DFT results

compound  space group  case  method  remark  result  experiment
Sn$_{2}$HfGeN$_{4}$  Cm  -  SevenNet-0 (machine-learned potential)  without LO-TO splitting  highest phonon wavenumber at q = 0 (without LO–TO splitting) 698 1/cm  -
Ga$_{3}$AlP$_{2}$Sb$_{2}$  Cmm2  -  r2SCAN50  -  calculated direct gap E$_{g}$,dir 2.901 eV  -
HfMo$_{3}$  P4/mmm  -  HSE06  without LO-TO splitting  highest phonon wavenumber at q = 0 (without LO–TO splitting) 246 1/cm  -
NbTiS$_{4}$  P$\bar{1}$  -  vdW-DF2  -  DOS within ~0.4 eV of E$_{F}$ 0.603 states/eV per atom  -
Ti$_{2}$NbAl$_{3}$  Cmmm  -  AM05  doubtful: the average over energy may be far from the value at the Fermi level itself, and can even change the other way  DOS within ~0.2 eV of E$_{F}$ 0.696 states/eV per atom  -
Tl$_{3}$BiTe$_{4}$  I4/mmm  -  r²SCAN  -  DOS within ~0.2 eV of E$_{F}$ 0.477 states/eV per atom  -
TiTa$_{2}$NbC$_{4}$  P4/mmm  -  HSEsol  doubtful  DOS within ~0.2 eV of E$_{F}$ 0.272 states/eV per atom  -
PdCd  Pm$\bar{3}$m  fixed PdIn cell  PET-MAD-S 1.6 (machine-learned potential)  without LO-TO splitting  highest phonon wavenumber at q = 0 (without LO–TO splitting) 148 1/cm  -
LaGaOS$_{2}$  Pca2$_{1}$  -  SevenNet-l3i5 (machine-learned potential)  without LO-TO splitting  highest phonon wavenumber at q = 0 (without LO–TO splitting) 508 1/cm  -
SrGeAs$_{2}$O$_{8}$  C2/m  -  MACE-MPA-0 (machine-learned potential)  -  lowest zone-center optical phonon frequency (negative if imaginary) -30.78 1/cm  -
Na2SnTeO6  R3  +2% uniaxial strain along [0001], other dimensions held  DD-RSH-CAM  -  calculated direct gap E$_{g}$,dir 6.619 eV  -
ZrTi$_{2}$Ni$_{3}$Si$_{3}$  P3m1  -  r²SCAN  -  lowest zone-center optical phonon frequency (negative if imaginary) 122.8 1/cm  -
monoclinic LuNbS3O  C2, No. 5  -  PBEsol  -  mean atomic volume 19.3 Å3/atom  -
Ba3Mg2As4  C2/m  -  LDA  -  mean atomic volume 28.2 Å3/atom  -
rock-salt silver(I) chloride  -  uniaxially strained by +0.8% along [111]  PBEsol  -  static dielectric constant ε$_{0}$ 12.4  unstrained AgCl (Fm-3m): static permittivity 12.3 (at 2 MHz)
TiWTaC$_{3}$  P3m1  -  optB88-vdW  -  DOS within ~0.2 eV of E$_{F}$ 0.381 states/eV per atom  -
CsRb$_{2}$MgBr$_{5}$  Immm  (100) in-plane biaxial strain of +0.75%  r²SCAN  -  maximum first-shell bond length around cesium 4.000 Å; out-of-plane strain ε$_{⊥}$ for the (100) orientation -0.405 %  -
ZrAs$_{2}$O$_{6}$F$_{2}$  P$\bar{3}$m1  -  optB86b-vdW  doubtful  hole effective mass (harmonic mean over directions) 2.412 mₑ  -
La$_{2}$Ru$_{3}$Pt  R$\bar{3}$m  -  vdW-DF  -  calculated band gap 0.00 eV  -
NaInZrF6  P312  -  r²SCAN  without LO-TO splitting  highest phonon wavenumber at q = 0 (without LO–TO splitting) 564 1/cm  -
SrMn2Sb2  P-3m1  +1% biaxial strain in the (0001) plane  r²SCAN  not the ground state; doubtful: it relaxed to a cell whose proportions differ from the given one's by over 8%  mean atomic volume 29.5 Å3/atom  -
magnesia (MgO)  P4$_{2}$/mnm  -  MACE-MPA-0 (machine-learned potential)  -  mean atomic volume 12.7 Å3/atom  MgO (Fm-3m): volume 9.34 Å³/atom (296 K, diffraction)
Sr$_{2}$GeSiN$_{4}$  I$\bar{4}$  -  r²SCAN  -  mean atomic volume 13.8 Å3/atom  -
PdMgSn  F$\bar{4}$3m  -  LDA  -  mean atomic volume 20.3 Å3/atom  -